SevenNet-0 (machine-learned potential) predicts that Fe6ZnGe (No. 123) ((001) plane strained biaxially by +1.6%) (remark: without LO-TO splitting) has an ω_max(Γ) of 228 1/cm. DFT (r2SCAN) gives MgZn2O3 (No. 9) a lattice parameter a of 5.576 Å, a unit cell dimension b of 9.649 Å, a c-axis lattice parameter of 5.587 Å, a mass density of 4.763 g/cm3, an average nearest-neighbour interatomic distance of 1.965 Å and an angle β between the conventional lattice vectors a and c of 109.6 deg. DFT (r2SCAN) gives YSc2InN (P4/mmm) (+0.75% uniaxial strain along [110]) a mean strain normal to the load axis of -0.112 %. DFT-PBEsol gives ordered Hf0.5Zr0.5In0.5Al0.5 (No. 99) a cell volume per atom of 20 A^3/atom. DFT-PBEsol predicts that ScAgO2 (P63/mmc) (at 4 GPa) has a min. optical phonon freq. at Γ (imag. as negative) of 33.16 1/cm, an isotropic average of the lattice thermal conductivity tensor at 300 K of 21.95 W/(m K), an in-plane (⊥ c) lattice thermal conductivity at 300 K of 18.71 W/(m K), a κ_L along the c axis at 300 K of 28.44 W/(m K) and a mean κ_lat of the monoisotopic crystal at T = 300 K of 22.03 W/(m K). PET-MAD-S 1.6 (machine-learned potential) predicts that ordered Cd0.25Hg0.75Se (No. 160) (P = 0.5 GPa) has a cell volume per atom of 29 A^3/atom. DFT (r2SCAN) predicts that Li3BrICl (No. 9) has a mass density of 2.825 g/cm3, an average nearest-neighbour interatomic distance of 2.470 Å, a lattice parameter a of 7.261 Å, a unit cell dimension b of 12.51 Å, a c-axis lattice parameter of 7.225 Å and an angle β between the conventional lattice vectors a and c of 109.6 deg. DFT-PBEsol gives BeCd2ZnS4 (R3m) (+1.2% uniaxial strain along [11-20]) a min. optical phonon freq. at Γ (imag. as negative) of 33.54 1/cm, a mean electronic dielectric constant ε_∞ of 6.085 and a polarization-averaged long-wavelength refractive index of 2.467. hybrid DFT (HSE06) gives delafossite CuInO2 (No. 166) (under uniaxial strain of +0.75% in the [11-20] direction) a c-axis lattice parameter of 17.31 Å, a mass density of 6.345 g/cm3, an average nearest-neighbour interatomic distance of 1.923 Å, a shortest bond length from Cu to its first coordination sphere of 1.838 Å, a maximum distance from Cu to its first-shell neighbors of 1.838 Å and a mean strain normal to the load axis of -0.191 %. In the lab, unstrained CuInO2 (3-layer polytype, R-3m) shows a = 3.29, c = 17.39 Å (powder). hybrid DFT (HSE06) predicts that CuPt2Si (No. 12) has a DOS within ~0.2 eV of E_F of 0.184 states/eV per atom. vdW-DF-cx gives Mn2AsPSe8 (No. 2) (remark: doubtful: it includes the strain energy of another functional's geometry) a ΔH_f of -0.3 eV per atom. DFT-PBEsol gives TiRh2Al3 (No. 123) ((001) plane strained biaxially by +0.75%) a min. optical phonon freq. at Γ (imag. as negative) of 115.3 1/cm. hybrid DFT (HSE06) gives Zn2SiO4 (No. 121) a cell volume per atom of 13 A^3/atom. Measurements on Zn2SiO4 (R-3) find a volume of 12.46 Å³/atom (diffraction). DFT (LDA) predicts that In3SbS3 (No. 8) has a ΔH_f of -0.5 eV per atom. DFT (r2SCAN) gives In4As2NP (No. 8) (P = 2 GPa) (remark: without LO-TO splitting) an ω_max(Γ) of 474 1/cm. DFT (r2SCAN) predicts that Nb3Mo2 (No. 69) has a cell volume per atom of 17 A^3/atom. DFT (LDA) gives ScAlGa (No. 139) a cell volume per atom of 17 A^3/atom. SCAN+rVV10 predicts that oP10-CrB4 has a cell volume per atom of 7 A^3/atom. When CrB4 (Immm) is measured, the volume is 7.48 Å³/atom (293 K, diffraction). DFT (r2SCAN) predicts that CsCl-type ScZn has a cell volume per atom of 18 A^3/atom. In experiments on it, the volume is 18.80 Å³/atom (diffraction). DFT (r2SCAN) gives Ga2AlP2As (Cm) a lattice parameter a of 12.96 Å, a unit cell dimension b of 3.912 Å, a c-axis lattice parameter of 5.524 Å, a mass density of 3.974 g/cm3, an average nearest-neighbour interatomic distance of 2.377 Å and an angle β between the conventional lattice vectors a and c of 115.2 deg. DFT (r2SCAN) gives K6OTe2 (No. 225) (remark: doubtful) a directionally averaged hole effective mass (harmonic mean) of 0.813 m₀. MACE-MPA-0 (machine-learned potential) predicts that Na2SnTeO6 (R3) (+2% uniaxial strain along [0001], other dimensions held) has a strain-induced change in total energy of 1.350 meV per atom and a longitudinal stress in uniaxial tension (+) or compression (−) of 1.533 GPa. r²SCAN+D3(BJ)-ATM gives Au2AsPO8 (No. 5) an electron effective mass of 2.84 m₀. PET-OMat-S (machine-learned potential) predicts that Ti2MnFePt4 (No. 65) has a ΔH_f of -0.7 eV per atom.